{"formula": "LaNiZnAl", "sg": "R3m", "xc": "r2SCAN", "resistivity from phonons at 300 K (in the basal plane) [μΩ cm]": 50.15, "resistivity from phonons at 300 K (along c) [μΩ cm]": 158.0, "electron-phonon coupling constant λ": 1.072, "electrons' mean free path at 300 K [nm]": 3.328}
{"formula": "RhMn2B2", "sg": "Cmmm", "xc": "SevenNet-0 (machine-learned potential)", "remark": "doubtful: it relaxed to a cell whose proportions differ from the given one's by over 8%; without LO-TO splitting", "highest zone-center phonon [cm-1]": 600}
{"formula": "ordered Cd0.25Zn0.75O", "sg": "P-4m2", "xc": "BLYP", "electron effective mass [m_e]": 0.09}
{"formula": "hcp Ir", "sg": "P63/mmc", "xc": "r2SCAN", "bulk modulus [GPa]": 376, "experiment": "Ir (fcc, Fm-3m): bulk modulus = 355 GPa (300 K)"}
{"formula": "GaLiSeS", "sg": "I2_12_12_1", "xc": "PBEsol", "electron effective mass [m_e]": 0.28}
{"formula": "InLaY2O", "sg": "P4/mmm", "xc": "HSE06", "remark": "doubtful: it includes the strain energy of another functional's geometry", "formation energy [eV/atom]": -1.48}
{"formula": "Ti3W6Al2Ta", "sg": "Imm2", "xc": "vdW-DF", "remark": "doubtful: it includes the strain energy of another functional's geometry", "energy of mixing from TaW2Ti and AlW2Ti in the Imm2 structure [meV/atom]": 15.92}
{"formula": "GaZn2AuSr", "sg": "I4mm", "xc": "MACE-MPA-0 (machine-learned potential)", "remark": "without LO-TO splitting", "highest zone-center phonon [cm-1]": 152}
{"formula": "ordered Sc0.6In0.4N", "sg": "Immm", "xc": "PBEsol", "remark": "doubtful", "static dielectric constant": 45.3}
{"formula": "W2B3", "sg": "Imm2", "xc": "MS2", "volume [Å³/atom]": 9.6}
{"formula": "ordered NbGa0.5Al1.5", "sg": "R-3m", "case": "at 9 GPa", "xc": "r2SCAN", "volume [Å³/atom]": 14.8}
{"formula": "Al4Ga3As7", "sg": "R3m", "xc": "PET-MAD-S 1.6+D3(BJ) (machine-learned potential)", "shear modulus (Hill average) [GPa]": 40.34, "Young's modulus (Hill average) [GPa]": 101.3, "elastic constant C11 [GPa]": 131.4, "elastic constant C12 [GPa]": 42.38, "elastic constant C13 [GPa]": 33.57, "elastic constant C33 [GPa]": 140.2}
{"formula": "ordered In0.5Ga0.5Sb", "sg": "Pmm2", "xc": "HSE06", "volume [Å³/atom]": 25.6}
{"formula": "fluorite-type SiO2", "xc": "DD-PBE0", "calculated band gap [eV]": 4.11, "experiment": "SiO2 (phase not stated): band gap = 9.0 eV (indirect)"}
{"formula": "GaNaTe2", "sg": "I4/mcm", "xc": "PBEsol", "volume [Å³/atom]": 27.7}
{"formula": "AuCrLu2C", "sg": "P4/mmm", "case": "at 4 GPa", "xc": "HSE06", "lowest optical phonon at the zone centre (negative if imaginary) [cm⁻¹]": 59.19}
{"formula": "Ga3Ag2", "sg": "P-3m1", "xc": "MACE-MPA-0 (machine-learned potential)", "elastic constant C44 [GPa]": 4.14, "Poisson's ratio (Hill average)": 0.459, "longitudinal speed of sound in a polycrystal [km/s]": 2.998, "transverse speed of sound in a polycrystal [km/s]": 0.825, "elastic Debye temperature [K]": 103.8}
{"formula": "Pt5V", "sg": "Cmmm", "case": "on the lattice of TiPt5", "xc": "MS-B86bl", "density of states within about 0.2 eV of the Fermi level [states/eV per atom]": 1.103, "spin polarisation near the Fermi level [%]": 26.54, "largest spin moment on one atom [μB]": 1.323}
{"formula": "CaSeO4", "sg": "Pmn21", "xc": "HSE06", "calculated band gap [eV]": 5.88}
{"formula": "LaBa", "sg": "P-6m2", "xc": "GAM", "density of states within about 0.2 eV of the Fermi level [states/eV per atom]": 3.636}
{"formula": "Rh2SrAs2", "sg": "I4/mmm", "xc": "CHGNet 0.3.0 (machine-learned potential)", "lowest optical phonon at the zone centre (negative if imaginary) [cm⁻¹]": 62.97}
{"formula": "BiSnAg4", "sg": "P4/mmm", "xc": "PBEsol", "lowest optical phonon at the zone centre (negative if imaginary) [cm⁻¹]": 45.53}
{"formula": "Ni4PdCo", "sg": "Cmmm", "xc": "PET-OMat-S (machine-learned potential)", "formation energy [eV/atom]": 0.04}
{"formula": "BeS", "sg": "P-3m1", "case": "-3% biaxial strain in the (0001) plane", "xc": "SevenNet-0+D3(BJ) (machine-learned potential)", "lowest optical phonon at the zone centre (negative if imaginary) [cm⁻¹]": 167.3}
{"formula": "Ag4Ni", "sg": "I4/m", "xc": "PET-OMat-S (machine-learned potential)", "elastic constant C44 [GPa]": 42.15, "highest zone-centre vibration of the computed cell [cm⁻¹]": 176.2, "Poisson's ratio (Hill average)": 0.388, "longitudinal speed of sound in a polycrystal [km/s]": 3.666, "transverse speed of sound in a polycrystal [km/s]": 1.566, "elastic Debye temperature [K]": 207.9}
{"formula": "PtBaH4", "sg": "Immm", "xc": "OFR2", "electron effective mass [m_e]": 0.33}
{"formula": "Cd2MgBeTe4", "sg": "P-42m", "xc": "r2SCAN", "volume [Å³/atom]": 31.4}
{"formula": "NiAs-type PdTe", "case": "-1.5% uniaxial strain along [0001]", "xc": "HSE06", "density of states within about 0.2 eV of the Fermi level [states/eV per atom]": 0.389, "mean Fermi velocity [10⁵ m/s]": 6.920, "energy relative to the unstrained cell [meV/atom]": 1.746, "uniaxial stress, positive in tension [GPa]": -1.803}
{"formula": "Si7C", "sg": "Pm", "xc": "LDA", "volume [Å³/atom]": 16.8}
{"formula": "KBrCl2", "sg": "P6_3/mmc", "xc": "r2SCAN", "static dielectric constant": 6.1}
{"formula": "AlCo2FeC", "sg": "P4/mmm", "case": "+1% biaxial strain in the (100) plane", "xc": "MACE-MPA-0 (machine-learned potential)", "energy relative to the unstrained cell [meV/atom]": 2.729, "mean in-plane stress, positive in tension [GPa]": 4.100}
{"formula": "NdCsS2", "sg": "P6_3/mmc", "xc": "PBEsol", "lattice constant a [Å]": 4.160, "lattice constant c [Å]": 15.79, "density [g/cm³]": 4.788, "mean distance to the nearest neighbour [Å]": 2.972, "shortest distance from S to its first shell of neighbours [Å]": 2.810, "longest distance from S to its first shell of neighbours [Å]": 2.810, "experiment": "a = 4.205 Å"}